AgCu2PS4 (space group Pmn2_1), +1.6% biaxial strain in the (001) plane
functional: vdW-DF-cx
calculated band gap: 1.09 eV

ZrTiGe2O8 (space group Immm)
functional: TASK
calculated smallest direct gap: 2.493 eV

Cd3Zn4Se7 (cadmium zinc selenide) (space group R3m), +2% biaxial strain in the (0001) plane
functional: HSE06
calculated smallest direct gap: 1.712 eV
energy relative to the unstrained cell: 6.365 meV/atom
mean in-plane stress, positive in tension: 1.947 GPa

Fe5In intermetallic (space group P-3m1)
functional: PBEsol+DMFT
largest lasting moment of a d shell in the paramagnet: 2.316 μB
largest instantaneous moment of a d shell: 2.617 μB

GaAsO4 (space group F-43m)
functional: PBEsol
energy of formation: -1.40 eV per atom
measured: GaAsO4 (P3121): formation enthalpy -240.6 kcal/mol, or -1.739 eV/atom (298 K)

W2OF8 (space group C2/m), +3.6% biaxial strain in the (001) plane
functional: LDA
volume: 14.6 Å³ per atom

TlHF2 (space group R-3m), +0.5% uniaxial strain along [0001]
functional: r2SCAN
mean transverse strain: -0.278 %

BaSr3Al8 intermetallic (space group P3m1)
functional: PET-OMat-S (machine-learned potential)
remark: without LO-TO splitting
top optical phonon: 256 cm⁻¹

TiAl3-type TaPd3
functional: r2SCAN+SOC
volume: 15.2 Å³ per atom
measured: volume 15.01 Å³/atom (diffraction)

4H-ZnS, -0.5% uniaxial strain along [0001]
functional: vdW-DF
volume: 21.0 Å³ per atom
measured: unstrained ZnS (4-layer polytype, P63mc): volume 19.81 Å³/atom (diffraction)

Ag2Pt3Zn intermetallic (space group P4/mmm)
functional: r2SCAN
remark: without LO-TO splitting
top optical phonon: 216 cm⁻¹

Ag4Al (space group Immm), at 15 GPa
functional: EAM (force field)
lowest optical phonon at the zone centre (negative if imaginary): 71.90 cm⁻¹